{"formula": "ordered Ge0.5Si2.5N4", "sg": "Pm", "case": "+1.6% (001) biaxial strain, out-of-plane dimension fixed", "xc": "HSE06@PBE", "calculated direct band gap [eV]": 5.508}
{"formula": "TaCoRe", "sg": "P3m1", "xc": "MACE-MPA-0 (machine-learned potential)", "K0 [GPa]": 246}
{"formula": "rhombohedral Al4C3", "case": "+3% (0001) biaxial strain, out-of-plane dimension fixed", "xc": "PBEsol", "total (electronic + ionic) dielectric constant": 20}
{"formula": "CeBiSe2Cl2", "sg": "P4mm", "xc": "PBE+D3(BJ)", "V/N [Å³/atom]": 24}
{"formula": "YMn3Nb3Ge6", "sg": "P6mm", "case": "-0.8% biaxial strain in the (0001) plane", "xc": "PBEsol", "electronic density of states near the Fermi level (within about 0.4 eV) [states/eV per atom]": 0.499, "near-EF spin polarization [%]": 12.84, "largest atomic spin magnetic moment [μB]": 2.003, "energy difference ΔE with respect to the unstrained lattice [meV atom⁻¹]": 1.905, "average in-plane stress (tensile positive) [GPa]": -2.418}
{"formula": "galena (PbS)", "case": "(001) biaxial strain, ε = -0.75%", "xc": "PBE", "remark": "doubtful; without LO-TO splitting", "maximum zone-center phonon frequency (no LO-TO splitting) [1/cm]": 67, "expt.": "unstrained PbS (Fm-3m): highest zone-centre phonon 65 cm⁻¹ (at 300 K)"}
{"formula": "LuYAl2O6", "sg": "P4/mmm", "xc": "HSE06@PBE", "calculated Eg [eV]": 4.8}
{"formula": "ZrSnS4", "case": "sheet, +1% biaxial strain in its plane", "xc": "HSE06@PBE", "calculated Eg [eV]": 1.2}
{"formula": "GaB4N3P2", "sg": "R3m", "xc": "GFN1-xTB (tight binding)", "remark": "without LO-TO splitting", "maximum zone-center phonon frequency (no LO-TO splitting) [1/cm]": 1033}
{"formula": "GeSb2SeTe3", "sg": "Imm2", "xc": "PET-OMat-S (machine-learned potential)", "lowest optical-branch frequency at the BZ center (negative for an imaginary mode) [1/cm]": -101.7}
{"formula": "ScPb3B3", "sg": "R3m", "case": "same cell size and shape as ScGa3B3", "xc": "PBEsol", "electronic density of states near the Fermi level (within about 0.2 eV) [states/eV per atom]": 0.633}
{"formula": "MnCuCd2", "sg": "P4/mmm", "case": "+2.4% (001) biaxial strain, out-of-plane dimension fixed", "xc": "PBE", "mean nearest-neighbour (NN) spacing [Å]": 2.843, "minimum first-shell coordination distance d_min of Mn [Å]": 2.940, "longest Mn bond length in the first coordination shell [Å]": 3.170}
{"formula": "LiY3S3TeSe", "sg": "P-6", "xc": "PBEsol", "formation energy per atom [eV per atom]": -1.4}
{"formula": "wurtzite ZnSe", "sg": "P63mc", "case": "-2% biaxial strain in the (0001) plane", "xc": "PBE", "remark": "doubtful", "direction-averaged optical dielectric constant": 7.162, "zero-frequency electronic refractive index (directional average)": 2.676, "expt.": "unstrained ZnSe (F-43m): refractive index 2.44 (at 2000 nm, 298 K); unstrained ZnSe (cubic, F-43m): electronic permittivity 5.9"}
{"formula": "Ca2CdZnSe4", "sg": "P4/mmm", "xc": "PBE", "V/N [Å³/atom]": 24}
{"formula": "PbSi4C5", "sg": "P3m1", "xc": "r2SCAN", "hole effective mass (harmonic mean over directions) [m_e]": 0.619}